{"formula": "In2GaSb3", "sg": "Imm2", "case": "+2.4% uniaxial strain along [100]", "xc": "DFT-PBEsol", "a-axis length [Å]": 4.630, "b [Å]": 13.54, "unit-cell edge length c [Å]": 6.290, "mass density [g/cm³]": 5.601, "mean nearest-neighbour distance [Å]": 2.717, "shortest Ga–X distance (X in the first shell) [Å]": 2.649}
{"formula": "orthorhombic B₄PAs₂Sb", "sg": "Pmm2, orthorhombic", "xc": "PET-OMAD-S (machine-learned potential)", "volume per atom [A^3/atom]": 14.0}
{"formula": "cubic Sb₂Os₂O₇", "sg": "Fd3̄m, cubic", "xc": "SevenNet-0 (machine-learned potential)", "polycrystalline longitudinal sound velocity [km/s]": 5.806, "polycrystalline transverse sound velocity [km/s]": 2.765, "θD from the mean sound velocity [K]": 402.5}
{"formula": "α-aluminum", "xc": "vdW-DF-C09", "incompressibility [GPa]": 79, "experiment": "bulk modulus = 72.2 GPa (isothermal)"}
{"formula": "PbO", "case": "sheet, +1.5% biaxial strain in its plane", "xc": "GLLB-SC", "average electron effective mass [m_0]": 0.42}
{"formula": "CdSn5Se6", "sg": "Cmm2", "case": "+1% uniaxial strain along [010]", "xc": "DFT (LDA)", "average DOS within approximately ±0.4 eV of the Fermi level [states/eV per atom]": 0.185}
{"formula": "RuWCN", "sg": "P63mc", "xc": "DFT-PBEsol", "volume per atom [A^3/atom]": 10.3}
{"formula": "trigonal Sr₂Bi₂Se₅", "sg": "P3̄m1, trigonal", "xc": "PET-OMat-S (machine-learned potential)", "remark": "doubtful: it includes the strain energy of another functional's geometry", "formation energy per atom [eV per atom]": -1.09}
{"formula": "monoclinic Zr₂Nb₃C₂N₃", "sg": "Cm, monoclinic", "case": "+1.5% uniaxial strain parallel to [100]", "xc": "PET-OMAD-S (machine-learned potential)", "E_strained − E_unstrained [meV per atom]": 2.274, "tension-positive uniaxial stress [GPa]": 4.303}
{"formula": "CaIn2", "sg": "P63/mmc", "case": "+2.4% biaxial strain in the (0001) plane", "xc": "MACE-MPA-0 (machine-learned potential)", "volume per atom [A^3/atom]": 28.1}
{"formula": "monoclinic In₃Ga₂AlP₆", "sg": "C2, monoclinic", "xc": "DFT-PBEsol", "remark": "without LO-TO splitting", "highest-frequency Γ mode without LO–TO splitting [cm-1]": 410}
{"formula": "monoclinic Zr₂SiGe", "sg": "C2/m, monoclinic", "xc": "optB88-vdW", "volume per atom [A^3/atom]": 19.3}
{"formula": "rhombohedral NbTaCSi", "sg": "R3m, rhombohedral", "xc": "revPBE", "calculated band-gap energy [eV]": 0.00}
{"formula": "rhombohedral Ti₃NO₃", "sg": "R3̄m, rhombohedral", "xc": "DFT-r2SCAN", "average DOS within approximately ±0.4 eV of the Fermi level [states/eV per atom]": 0.535}
{"formula": "gamma-indium monoselenide", "sg": "R3m, rhombohedral", "xc": "DFT (LDA)", "calculated band-gap energy [eV]": 0.22, "experiment": "band gap = 1.35 eV (at an unstated temperature, from exciton peaks in transmission)"}
{"formula": "CdI2-type FeBr2", "sg": "P-3m1", "xc": "DFT-HSE06", "remark": "doubtful: the run may have ended in a false, metastable or unconverged electronic or spin state", "calculated band-gap energy [eV]": 0.00}
{"formula": "tetragonal Ni₂Cu₂Al", "sg": "I4/mmm, tetragonal", "xc": "SevenNet-l3i5 (machine-learned potential)", "remark": "doubtful: it relaxed to a cell whose proportions differ from the given one's by over 8%", "elastic stiffness coefficient c44 [GPa]": 91.46, "νH": 0.368}
{"formula": "MnP-type palladium monosilicide", "case": "+1.5% (001) biaxial strain", "xc": "DFT-PBE", "a-axis length [Å]": 5.701, "b [Å]": 3.512, "unit-cell edge length c [Å]": 6.095, "mass density [g/cm³]": 7.321, "mean nearest-neighbour distance [Å]": 2.466, "shortest Si–X distance (X in the first shell) [Å]": 2.466, "experiment": "PdSi (Pnma): a = 5.65, b = 3.4, c = 6.15 Å (powder, X-ray diffraction, on the paper's own axes); unstrained PdSi (Pnma): density = 7.69 g/cm³"}
{"formula": "cubic Cs₃P", "sg": "Fm3̄m, cubic", "case": "pressure: 2 GPa", "xc": "r2SCAN+SOC", "arithmetic mean of the Voigt and Reuss shear moduli [GPa]": 6.45, "Hill-averaged Young's modulus [GPa]": 17.79, "elastic stiffness coefficient c11 [GPa]": 25.71, "elastic stiffness coefficient c12 [GPa]": 24.21, "elastic stiffness coefficient c44 [GPa]": 18.05}
{"formula": "W3MoFe8", "sg": "P3m1", "xc": "DFT-r2SCAN", "average DOS within approximately ±0.4 eV of the Fermi level [states/eV per atom]": 0.855, "spin polarization P close to the Fermi level [%]": -7.39, "largest atomic spin magnetic moment [μB]": 2.559}
{"formula": "CoNi3GeSi3", "sg": "Pm", "xc": "MACE-MPA-0 (machine-learned potential)", "remark": "without LO-TO splitting", "highest-frequency Γ mode without LO–TO splitting [cm-1]": 363}
{"formula": "orthorhombic Pb₃S₂Te", "sg": "Cmmm, orthorhombic", "xc": "r2SCAN+rVV10", "formation energy per atom [eV per atom]": -0.58}
{"formula": "W2S3Se", "sg": "P21/m", "xc": "r2SCAN+rVV10", "calculated band-gap energy [eV]": 0.92}
{"formula": "orthorhombic Al₄P₃As", "sg": "Amm2, orthorhombic", "xc": "GFN1-xTB (tight binding)", "volume per atom [A^3/atom]": 21.4}